orthorhombic ZrMnO2Br2 (No. 25) by r2SCAN+rVV10 (remark: doubtful: it includes the strain energy of another functional's geometry) -> formation energy per atom -2.48 eV/atom
Mo9NiSi6 (I-42m) by PBE -> lattice parameter along the a axis 9.580 Å, unit-cell edge length c 4.922 Å
InFeNP (Pmm2), +3% biaxial strain in the (001) plane by PBEsol -> maximum distance from Fe to its first-shell neighbors 1.875 Å, relative change in the (001) interplanar spacing -3.477 %
Pb2SnTiO6 (Pmm2), +6.75% shear strain between [100] and [010] by r2SCAN (remark: doubtful) -> mh* (harmonic average over directions) 0.688 mₑ
Hg5SSe4 (R3m) by PET-OMat-S (machine-learned potential) -> formation energy per atom -0.18 eV/atom
tetragonal AgI (No. 129) by PBE+D3 -> minimum optical phonon frequency ω_min at the Γ point (imaginary modes negative) 10.83 cm^-1
L12 PtFe3, +2.4% (001) biaxial strain by r2SCAN -> magnetization M 2.30 μ_B/atom; vs measured: unstrained Fe0.75Pt0.25 (Pm-3m): saturation moment per atom = 2.15 μB
rhombohedral FeBiO3 (No. 161), +3.6% (0001) biaxial strain, out-of-plane dimension fixed by PBEsol (remark: doubtful) -> computed minimum vertical band gap 1.125 eV
orthorhombic AlRe2B2 (No. 65) by PBEsol -> mass per unit volume 13.29 g/cc, average nearest-neighbor distance 2.114 Å, lattice parameter along the a axis 3.031 Å, unit-cell parameter b 11.54 Å, unit-cell edge length c 3.008 Å, average distance from the Re site to its 6 nearest neighbors 2.296 Å
SnBeS2 (Cm) by PBE+D3(BJ) -> compression modulus 29 GPa
trigonal ordered TiS1.5Se0.5 (No. 156) by GFN1-xTB (tight binding) (remark: doubtful: it relaxed to a cell whose proportions differ from the given one's by over 8%) -> minimum optical phonon frequency ω_min at the Γ point (imaginary modes negative) -32.09 cm^-1
alpha-MgCl2 (R-3m), +2.4% biaxial strain in the (0001) plane by PBE+D3(BJ) -> minimum optical phonon frequency ω_min at the Γ point (imaginary modes negative) 153.6 cm^-1
MgZn4O5 (C2/m), +0.75% uniaxial strain along [001] by PBEsol+D3(BJ) -> computed minimum vertical band gap 1.638 eV; vs measured: Zn0.8Mg0.2O (alloy, Fm-3m): smallest direct gap = 4.73 eV (film, abstract says band gap)
Cd4SeTe3 (P3m1), +2% biaxial strain in the (0001) plane by bond-order (force field) (remark: without LO-TO splitting) -> highest Γ-point phonon frequency 203 cm^-1
cubic ZnLiAs (No. 216), at the lattice parameters of LiZnP by PBE -> me* 0.30 mₑ
monoclinic B4N3Sb (No. 8) by PBE -> mean density of states in a window of roughly ±0.2 eV centred on EF 0.202 states/eV per atom